Computed values

[r2SCAN] ZrNb3O8 [Cmmm]: volume = 12.1 Å³/atom
[r2SCAN] InGa4AlN6 [P3m1]: volume = 11.9 Å³/atom
[PBEsol] TiWN2 [R-3m], under 16 GPa pressure: volume = 9.2 Å³/atom
[PW91] Ti3VC2N2 [Cm], -3.6% biaxial strain in the (001) plane: volume = 9.2 Å³/atom
[r2SCAN] TaWMoP3 [P-6m2], P-6m2 configuration, 14% heteroatomic pairs: volume = 14.9 Å³/atom
[PBEsol] In3AlAs3Sb [Pmm2]: volume = 28.4 Å³/atom
[PBEsol] HgCdSeTe [R3m]: volume = 31.4 Å³/atom
[SevenNet-l3i5 (machine-learned potential)] PbSi5N8 [R-3m], -0.75% isotropic strain within the (0001) plane: volume = 9.6 Å³/atom
[MACE-MPA-0 (machine-learned potential)] AgInFe2Te4 [I-42m]: volume = 31.3 Å³/atom
[PBEsol] Fe3TeO6 [R3]: volume = 10.9 Å³/atom
[SevenNet-0 (machine-learned potential)] GeSi2N4 [P21/m], -1% isotropic strain within the (001) plane: volume = 11.1 Å³/atom
[vdW-DF-C09] Ir7Pt [Cmmm], -1.2% isotropic strain within the (010) plane: volume = 14.1 Å³/atom
[LDA] Ga2B2N3P [Pmm2]: volume = 12.9 Å³/atom
[rigid-ion Morse (force field)] Mg2ZrTiO6 [P4/mmm]: volume = 12.5 Å³/atom
[PBE+D3(BJ)] Al3B5As8 [Pm], under 3 GPa pressure: volume = 15.6 Å³/atom
[LDA] Sn5SiGe6 [P3m1], -2% biaxial strain in the (11-20) plane: volume = 25.3 Å³/atom
[PET-OMat-S (machine-learned potential)] Ti3Pt3GeSi2 [P-62m], +2% isotropic strain within the (0001) plane: volume = 15.6 Å³/atom
[rev-vdW-DF2] molybdenum monoarsenide [I41md]: volume = 16.6 Å³/atom
[MACE-MPA-0 (machine-learned potential)] In2GaAs2Sb [Imm2], +0.75% isotropic strain within the (001) plane: volume = 30.0 Å³/atom
[rigid-ion Morse (force field)] SnSiO4 [P2], +0.8% isotropic strain within the (100) plane: volume = 14.9 Å³/atom
[BLYP] Cs2MnSnTe4 [Fddd]: volume = 46.5 Å³/atom; vs experiment: volume = 41.67 Å³/atom (diffraction)
[SevenNet-0 (machine-learned potential)] Ti2CrN3 [Immm], -1.6% isotropic strain within the (001) plane: volume = 9.2 Å³/atom
[PBEsol] Ga2AsCl [Pmn21], -2% isotropic strain within the (001) plane: volume = 25.5 Å³/atom
[PBE] tetragonal lead titanium oxide [P4mm], +1.6% [110] uniaxial strain (remark: doubtful: it relaxed to a cell whose proportions differ from the given one's by over 8%): volume = 14.0 Å³/atom; vs experiment: unstrained PbTiO3 (P4mm): volume = 12.66 Å³/atom (90 K, diffraction)